According to PBE+D4, In2CO (space group No. 123) (+1% biaxial strain in the (001) plane) has a density of states within about 0.2 eV of the Fermi energy of 0.160 states/eV per atom and a mean Fermi speed of 7.620 10⁵ m/s. At the PBE+D3(BJ) level, α-Si3N4 (+0.5% biaxial strain in the (0001) plane) shows a harmonic mean of the directional hole effective masses of 1.412 m_e. At the DFT (PBE) level, La3TiAl2O9 (space group No. 123) (+1% uniaxial strain along [110]) shows an avg. transverse strain ε_T of -0.270 %. At the PBE+D3(BJ) level, HfTaSi2O8 (space group C2/m) (-0.75% biaxial strain in the (100) plane) (remark: doubtful) shows a density of states within about 0.4 eV of the Fermi energy of 0.085 states/eV per atom. According to DFT (PBE), CsKBr2 (space group No. 164) (remark: without LO-TO splitting) has an ω_max(Γ) of 116 cm^-1. According to TPSS, L12 Fe3Pt (space group No. 221) (+1% uniaxial strain along [001]) has a calculated bandgap of 0.0 eV. Measurements on CdS (P63mc) find a volume of 25.12 Å³/atom (diffraction). At the DFT (PBEsol) level, wurtzite CdS (space group P63mc) shows a volume per atom of 25 Å³ per atom. At the DFT (PBE) level, half-Heusler LuNiBi (space group No. 216) (-0.5% biaxial strain in the (001) plane) shows a minimum optical phonon frequency ω_min at the Γ point (imaginary modes negative) of 122.8 cm^-1. According to GW (G0W0@PBE), YGa5N6 (space group No. 164) has a calculated bandgap of 1.2 eV. At the AM05 level, BaS2 (space group No. 15) shows a conduction-band effective mass of 0.42 m_e. At the DFT (r2SCAN) level, Mn2RuPtAs2 (space group No. 31) (on the lattice of Mn2RuPtP2) shows a magnetic moment per atom of 1.1 μ_B/atom. According to DFT (PBE), Mn3Au2Al (space group No. 227) has a lattice parameter along the a axis of 11.71 Å. According to HSE06@PBE, InGaPAs (space group No. 6) (+3% biaxial strain in the (100) plane, other dimensions held) (remark: doubtful: the step to a band edge, which was taken from another method's bands, may not hold here) has a calculated bandgap of 0.0 eV. According to HSE06@PBE, Al3As2Sb (space group P3m1) (-1.5% uniaxial strain along [0001]) has a calculated bandgap of 1.4 eV. According to r²SCAN+rVV10, AuMgPb8 (space group C222) (remark: doubtful) has a DOS at the Fermi level of 0.387 states/eV per atom. According to revPBE, Li4YTaO6 (space group No. 5) (remark: doubtful: it includes the strain energy of another functional's geometry) has a ΔE_f of -2.5 eV atom⁻¹.